Calculated properties

At the r2SCAN level, Ag2CrO4 in Pnma shows a calculated band gap of 1.5 eV. In the lab, Ag2CrO4 (Pnma) shows a band gap of 1.75 eV (powder).
At the HSE06 level, Al4B6O15 in R3 shows a calculated band gap of 7.8 eV.